With DFT-PBE, we obtain for rhombohedral silver bismuth selenide (-2.4% isotropic strain within the (11-20) plane) a length of lattice vector c of 19.39 Å, a ρ of 7.989 g/cc, an average distance from each atom to its closest neighbor of 2.822 Å, a shortest center-to-vertex distance in the Bi coordination polyhedron of 2.951 Å, a maximum distance from Bi to its first-shell neighbors of 2.983 Å and a strain along the (11-20) plane normal of 2.528 %. When unstrained AgBiSe2 (P-3m1) is measured, the density is 7.95 g/cm³ (300 K, X-ray density). When unstrained AgBiSe2 (R-3m) is measured, a = 4.165, c = 19.793 Å (diffraction).
Calculations on CuSnO2 in No. 99 with PBE+D3(BJ) (remark: doubtful) yield a length of lattice vector c of 4.060 Å and an average nearest-neighbor distance at the 4-coordinate Cu site of 1.962 Å.
With DFT-PBE, we obtain for Na2Pt in P63/mmc (+1.5% biaxial strain in the (10-10) plane) a length of lattice vector c of 6.226 Å, a ρ of 6.067 g/cc, an average distance from each atom to its closest neighbor of 2.935 Å, a shortest center-to-vertex distance in the Pt coordination polyhedron of 2.845 Å, a maximum distance from Pt to its first-shell neighbors of 3.288 Å and a strain along the (10-10) plane normal of -1.183 %.
With DFT-r2SCAN, we obtain for VTiHfN3 in No. 156 (-0.8% isotropic strain within the (10-10) plane) a length of lattice vector c of 7.277 Å, a ρ of 8.968 g/cc, an average distance from each atom to its closest neighbor of 2.123 Å, a shortest center-to-vertex distance in the V coordination polyhedron of 2.090 Å, a maximum distance from V to its first-shell neighbors of 2.143 Å and a strain along the (10-10) plane normal of 0.587 %.